DFT results

Mo2 S8 V1 W1 (space group P6̄m2); HSEsol; largest local magnetic moment (spin contribution) 0.966 μB
Sr3Mn2MoO9 (space group P63/mmc); r2SCAN meta-GGA; largest local magnetic moment (spin contribution) 3.730 μB
Al9 Ir2 Mn1 Y2 (space group Cmcm); DFT (PBE); largest local magnetic moment (spin contribution) 2.310 μB
cubic CaVO₃, at 9 gigapascals; DFT-LDA (remark: doubtful); largest local magnetic moment (spin contribution) 0.000 μB
calcite-type VBO3 (space group R-3c); r2SCAN meta-GGA; largest local magnetic moment (spin contribution) 1.892 μB
EuPbS2 (space group R-3m); r2SCAN meta-GGA; largest local magnetic moment (spin contribution) 6.531 μB
iron(III) tantalate (FeTaO₄) (space group P2/c); DFT-LDA; largest local magnetic moment (spin contribution) 3.943 μB [experimental value: FeTaO4 (P42/mnm): ordered moment 2.96 μB (for Fe, 77 K)]
O8 Ti3 V1 (space group C2/m); WC; largest local magnetic moment (spin contribution) 0.823 μB
Pd2MnNiO4 (space group C2/m); DFT (PBE) (remark: doubtful); largest local magnetic moment (spin contribution) 2.806 μB
La2FeAlO6 (space group R-3); rSCAN; largest local magnetic moment (spin contribution) 4.096 μB
F4 K1 Na1 Ni1 (space group Fmm2); PBE+U; largest local magnetic moment (spin contribution) 1.779 μB
lutetium chromite (LuCrO₃) (space group Pnma), biaxial ε∥ = +3%, (001) plane; HSE06 hybrid DFT (remark: not the ground state); largest local magnetic moment (spin contribution) 2.442 μB [experimental value: unstrained LuCrO3 (Pnma): ordered moment 2.51 μB (for Cr, 4.2 K)]
SrLa2Co2O7 (space group Cm); r2SCAN meta-GGA; largest local magnetic moment (spin contribution) 2.260 μB
MnCl3 (space group R-3); rev-vdW-DF2; largest local magnetic moment (spin contribution) 3.671 μB
Co1 Ga1 O7 Zn4 (space group P6₃/mmc); PBE+U; largest local magnetic moment (spin contribution) 3.090 μB
C2 Ir5 Mg2 Ni1 (space group P4/mbm); DFT (PBE); largest local magnetic moment (spin contribution) 0.000 μB
YMn6Sn6 (space group P6/mmm); DFT (PBE); largest local magnetic moment (spin contribution) 2.340 μB [experimental value: ordered moment 1.95 μB (single crystal, for Mn, 1.5 K, single-crystal neutron diffraction)]
perovskite sodium manganese trifluoride; r2SCAN meta-GGA; largest local magnetic moment (spin contribution) 4.600 μB
Cs1 Mo2 O8 V1 (space group P3̄m1), at 4 gigapascals; HSE03; largest local magnetic moment (spin contribution) 1.669 μB
Al2 Fe1 La3 O9 (space group P4/mmm), biaxial ε∥ = +2.4%, (001) plane; DFT (PBEsol) (remark: doubtful); largest local magnetic moment (spin contribution) 2.111 μB
Cu1 Li3 O12 V4 (space group C2); PBE+U; largest local magnetic moment (spin contribution) 0.000 μB
Co3 Pt18 Ti6 Zr1 (space group P3̄m1); DFT (PBE); largest local magnetic moment (spin contribution) 1.000 μB
cubic perovskite lanthanum orthoferrite, at 5 gigapascals; PW91 (remark: doubtful); largest local magnetic moment (spin contribution) 2.358 μB [experimental value: LaFeO3 (orthorhombic perovskite, Pnma) at ambient pressure: ordered moment 4.4 μB (for Fe, neutron diffraction)]
cubic iron trifluoride (space group Pm3̄m), biaxial ε∥ = +0.8%, (001) plane; DFT-LDA; largest local magnetic moment (spin contribution) 4.265 μB; E_strain 0.395 meV per atom; half-trace of the in-plane stress tensor (compression negative) 0.827 GPa [experimental value: unstrained FeF3 (pyrochlore, Fd-3m): ordered moment 3.32 μB (for Fe, neutron diffraction)]
Ge3 Mn1 S2 Se2 (space group Imm2), biaxial ε∥ = +1.5%, (001) plane; DFT-LDA; largest local magnetic moment (spin contribution) 4.721 μB
barium manganite (BaMnO₃) (space group R3m), biaxial ε∥ = +3%, (0001) plane; HSE06 hybrid DFT; largest local magnetic moment (spin contribution) 2.960 μB [experimental value: unstrained BaMnO3 (hexagonal, P63/mmc): ordered moment 3 μB (for Mn, 1.8 K)]
Co3Cd2C (space group P4332); DFT (PBE); largest local magnetic moment (spin contribution) 0.750 μB
Cr2 K1 Na1 Se4 (space group C2/m), opposite spins on successive (001) layers; optB86b-vdW+U; largest local magnetic moment (spin contribution) 3.258 μB
wurtzite manganese(II) telluride (space group P6₃mc), at 3 gigapascals; r2SCAN meta-GGA; largest local magnetic moment (spin contribution) 4.457 μB [experimental value: MnTe (NiAs type, P63/mmc) at ambient pressure: ordered moment 5 μB (for Mn)]
O4 V1 Zr1 (space group Pnna); r2SCAN meta-GGA; largest local magnetic moment (spin contribution) 1.000 μB
Fe1 O6 Sb1 Sr2 (space group C2/m); r2SCAN meta-GGA; largest local magnetic moment (spin contribution) 4.110 μB
Ag2 Cr1 I6 O18 (space group R3̄); PBE+U; largest local magnetic moment (spin contribution) 2.170 μB